| crystal | space group | system | method | remark | result | experiment |
|---|---|---|---|---|---|---|
| B2 RuAl | Pm-3m | on the lattice of RuSi | LDA | - | elastic modulus C44 169.6 GPa; ν_H 0.294; longitudinal wave velocity of the polycrystalline aggregate 7.504 km s⁻¹; transverse sound velocity v_t of the polycrystalline aggregate 4.051 km s⁻¹; Debye temperature from elastic constants 585.1 K | unstrained RuAl (Pm-3m): Poisson's ratio 0.28 (polycrystal, experimental column of Table 8) |
| ZnIn | Pmma | - | BLYP | doubtful: it relaxed to a cell whose proportions differ from the given one's by over 8% | lowest Γ-point phonon frequency excluding acoustic modes (imaginary reported as negative) 10.67 1/cm | - |
| ordered W0.5Mo0.5O3 | Pm | - | PBE0@PBE | - | theoretical direct band gap 4.566 eV | - |
| KLiNb2O6 | R3m | biaxial ε_∥ = +0.8%, (0001) plane | PBE | - | electron effective mass m* 1.76 mₑ | - |
| ordered PtGe0.5Si0.5 | P21/m | fixed Ni2GeSi cell | PBE | - | mean nearest-neighbor separation 2.366 Å; mean distance d_avg of the 10 nearest atoms from the Pt site 2.546 Å | - |
| ordered W0.75Mo0.25O3 | Amm2 | under uniaxial strain of -3% in the [100] direction | HSE06@PBE | - | theoretical direct band gap 1.970 eV | - |
| ScGa2Al3N6 | Cm | - | GW (G₀W₀@PBE) | - | theoretical bandgap energy 4.43 eV | - |
| ordered Si0.5Ge0.5 | P21/m | biaxial ε_∥ = -2%, (001) plane | MACE-MPA-0 (machine-learned potential) | - | strain energy E_s 9.256 meV atom⁻¹; mean in-plane stress (negative in compression) -3.480 GPa | - |
| HfSSe | C2/m | sheared by +0.75% between the [010] and [001] axes | PBE+D3(BJ) | - | directionally averaged hole effective mass (harmonic mean) 0.278 mₑ; strain energy E_s 0.215 meV atom⁻¹; σ_shear 0.401 GPa | - |
| AgInSSe | I212121 | - | PBE | doubtful: the gap is so narrow that the bands may be crossed or inverted | theoretical bandgap energy 0.14 eV | - |
| Pb2ZnN2 | I4/mmm | - | MACE-MPA-0 (machine-learned potential) | - | average volume per atom 18.9 A^3/atom | - |
| MoO2 | - | 2D form | HSE06@PBE | - | theoretical direct band gap 2.464 eV | - |